Calculated properties

HfTaFe4 [P63mc] | LAK | density of states within about 0.4 eV of the Fermi level: 0.567 states/eV per atom | spin polarisation near the Fermi level: 16.58 % | largest spin moment on one atom: 2.620 μB
sodium rhenium chloride (Na2ReCl6) [Fm-3m] | PBE0@PBE | net magnetic moment: 0.33 μB per atom
cubic perovskite CsCdF3 [Pm-3m], +1% biaxial strain parallel to (001) | DFT (PBEsol) (remark: without LO-TO splitting) | highest zone-center phonon frequency: 396 cm⁻¹
In2ScAlN4 [R3m], +0.5% biaxial strain in the (0001) plane | DFT (PBEsol) | strain normal to the (0001) plane: -0.243 %
NaCl-type LuS | PET-OMat-S (machine-learned potential) | volume: 19.4 Å³ per atom [experiment: volume = 19.21 Å³/atom (diffraction)]
hcp Tc [P63/mmc] | DFT (PBEsol) | volume: 14.0 Å³ per atom [experiment: volume = 14.30 Å³/atom (diffraction)]
Hf3TiS8, sheet | HSE06+D3(BJ) | theoretical band gap: 1.45 eV
lithium cobalt fluoride (Li2Co3F8) [R-3m] | rev-vdW-DF2 | formation energy: -2.12 eV per atom
Fe5Co3 intermetallic [C2/m], +1.2% biaxial strain parallel to (001) | MACE-MPA-0 (machine-learned potential) | energy relative to the unstrained cell: 3.621 meV/atom | mean in-plane stress, positive in tension: 4.073 GPa
tungsten selenide (WSe2), two-dimensional (2D) nanosheet | r2SCAN meta-GGA (remark: without LO-TO splitting) | highest zone-center phonon frequency: 307 cm⁻¹
AlNbO4 [I41/a] | r2SCAN meta-GGA | hole mass (harmonic mean over directions): 1.034 m_e
rubidium titanium fluoride (Rb3TiF7) [P4/mbm], +0.5% biaxial strain parallel to (001) | DFT (PBEsol) | theoretical smallest direct gap: 3.136 eV